Simulation summary

[r²SCAN] WSTe, sheet: conduction band minimum below the vacuum level = 3.8 eV
[PBEsol] full-Heusler LiRhGa2, Ir_Rh center, sublattice concentration 1/8: mean density of states in a window of roughly ±0.4 eV centred on EF = 0.385 states/eV per atom
[vdW-DF3-opt2] cubic Ta3Sn (Pm-3n): V/N = 18 A^3/atom; vs expt.: volume = 18.36 Å³/atom (diffraction)
[rVV10] 1T-HfTe2 (P-3m1), Ir substituting for Hf, 1 in 9: mean density of states in a window of roughly ±0.4 eV centred on EF = 0.277 states/eV per atom
[PET-MAD-S 1.6 (machine-learned potential)] tetragonal Ca4ZrPd5 (P4/mmm): K0 = 69 GPa
[MACE-MPA-0 (machine-learned potential)] tetragonal FeRh4ZnSnPb (I-4m2): polycrystalline shear wave velocity = 1.714 km s⁻¹, Debye temperature (elastic) = 230.4 K
[r2SCAN+rVV10] rhombohedral Ba2BiTaO6, Ir_Ta center, sublattice concentration 1/4: energy of substitution = 8.7 eV
[SCAN+rVV10] hexagonal trivanadium tetrasulfide (V3S4) (P63/m), Br_S center (4-fold site), 12.5% Br substitution: mean density of states in a window of roughly ±0.4 eV centred on EF = 0.398 states/eV per atom
[HSE06] cubic BaFeO3, Se_O center, 16.7% Se substitution: cell spin magnetic moment = 8 μ_B, largest local spin magnetic moment μ_spin = 3.731 μ_B
[HSE06+D3] orthorhombic ZrGeSeTe3 (Cmc21), nanosheet, 2L: mean distance to the closest neighbouring atom = 2.628 angstrom, vertical distance between the top and bottom atoms = 16.29 angstrom, mean spacing of neighbouring layers = 8.677 angstrom
[LDA] monoclinic In3GaAl8As12 (Cm): harmonic mean of the directional hole effective masses = 0.173 m₀
[MS1] Ta2NbVN4 (Pmm2), P substituting for N (next to 1 Nb, 3 Ta and 2 V), 1 in 16: mean density of states in a window of roughly ±0.4 eV centred on EF = 0.126 states/eV per atom
[HSE06] tetragonal TiCoGe2 (100) (P4/nmm), 7.4 Å thin film (remark: doubtful: it includes the strain energy of another functional's geometry): specific surface energy = 1.8 J/m²
[HSE06] τ-manganese aluminum: calculated band gap = 0.0 eV
[HSE06] trigonal ZnBi2O6 (11-20) (P-31m), 10.9 Å thin film: calculated direct band gap = 2.058 eV; vs expt.: bulk ZnBi2O6 (P42/mnm): optical gap = 1.53 eV (diffuse reflectance)
[r²SCAN] RuIrCo3 (Imm2), (010) surface, 3.5 Å film: magnetic moment per atom = 1.4 μB/atom
[r²SCAN] monoclinic IrInO4 (P2/c), neutral In_Ir center, 24-atom simulation cell: mean density of states in a window of roughly ±0.4 eV centred on EF = 0.556 states/eV per atom
[r2SCAN+rVV10] orthorhombic manganese monoselenide (MnSe) (Pmm2), Ag_Mn center (7-fold site), sublattice concentration 1/12 (remark: doubtful: it includes the strain energy of another functional's geometry): energy of substitution = 1.6 eV
[HSE06] rhombohedral MgAg4Al2 (0001) (R-3m), 20.8 Å thin film (remark: doubtful: it includes the strain energy of another functional's geometry): specific surface energy = 0.6 J/m²
[r²SCAN] tetragonal Ba3Ru2O7 (I4/mmm), neutral V_Ru center, 24-atom simulation cell: mean density of states in a window of roughly ±0.4 eV centred on EF = 0.227 states/eV per atom, spin polarization ratio near the Fermi energy = 64.86 %, cell spin magnetic moment = 6.835 μ_B, largest local spin magnetic moment μ_spin = 1.522 μ_B
[r²SCAN] tetragonal WMoSi2 (110) (P4mm), 11.2 Å thin film: specific surface energy = 2.3 J/m²
[r²SCAN] orthorhombic silver orthothiophosphate (Ag3PS4) (Pmn21), Ca_Ag center (site 2 of 2), sublattice concentration 1/12: lattice constant a = 7.740 angstrom, unit-cell parameter b = 6.995 angstrom, c-axis lattice parameter = 6.445 angstrom, average distance from the dopant site to its 4 nearest neighbors = 2.753 angstrom, relative change in volume per atom = 1.483 %
[HSEsol] CdZn5SSe5 (P3m1): calculated largest gap near EF = 2.197 eV, calculated HOMO-LUMO energy gap ΔEHL = 2.197 eV
[r²SCAN] rhombohedral SrNiCu2Ga4 (10-10) (R-3m), 5.9 Å thin film: mean distance to the closest neighbouring atom = 2.521 angstrom, height difference between the highest and lowest nuclei in the film = 5.667 angstrom, closest atom–atom distance = 2.289 angstrom
[AK13] scheelite-type SrMoO4 (I41/a): calculated largest gap near EF = 4.281 eV, calculated HOMO-LUMO energy gap ΔEHL = 4.281 eV
[MACE-MPA-0 (machine-learned potential)] tetragonal Ta2Nb (I4/mmm): isotropic shear modulus μ (Hill approximation) = 27.14 GPa, polycrystalline Young's modulus (Hill) = 77.60 GPa, single-crystal elastic constant C11 = 237.1 GPa, single-crystal elastic constant C12 = 159.8 GPa, single-crystal elastic constant C13 = 158.4 GPa, single-crystal elastic constant C33 = 232.6 GPa
[r2SCAN+SOC] tetragonal SrTe2 (100) (I4/mcm), 3.5 Å thin film (remark: doubtful: it includes the strain energy of another functional's geometry): specific surface energy = 0.5 J/m²
[r2SCAN+SOC] Sr3TaGa2O9 (P-3m1), Si substituting for Ga, 1 in 4: energy of substitution = -4.3 eV
[rVV10] epsilon-molybdic anhydride: lattice constant a = 3.944 angstrom, unit-cell parameter b = 3.715 angstrom, c-axis lattice parameter = 7.243 angstrom; vs expt.: a = 3.954, b = 3.687, c = 7.095 Å (on the paper's own axes)
[MACE-MPA-0 (machine-learned potential)] tetragonal Hf5RhSb2 (I4/mcm): V/N = 21 A^3/atom
[DSH] rhombohedral KBa2TlI6 (R3), neutral V_Ba center (site 2 of 2), 30-atom simulation cell: calculated largest gap near EF = 3.283 eV, calculated HOMO-LUMO energy gap ΔEHL = 2.651 eV
[r²SCAN] tetragonal BaCuBi (110) (I41md), 8.3 Å thin film: calculated band gap = 0.5 eV